DFT results

At the r²SCAN+D4 level, beta-lithium aluminide (Fd-3m, No. 227) shows a V/N of 15.8 Å³ per atom.

According to revPBE, CoGa2O4 (Imma) has a spin moment of cobalt of 2.47 μ_B.

According to DFT-PBE, BaMgF4 (Cmc21) has a static k value of 12.7. Experimentally, BaMgF4 (Cmc21) has a static permittivity of 10 (film).

According to HSE06+D3, orthopyroxene-type manganese metagermanate (remark: D3 may have made this false) has a cell length a of 5.436 Å, a length of lattice vector b of 19.200 Å and a unit-cell parameter c of 9.184 Å. As measured, it has a = 5.437, b = 19.245, c = 9.228 Å (diffraction, on the paper's own axes).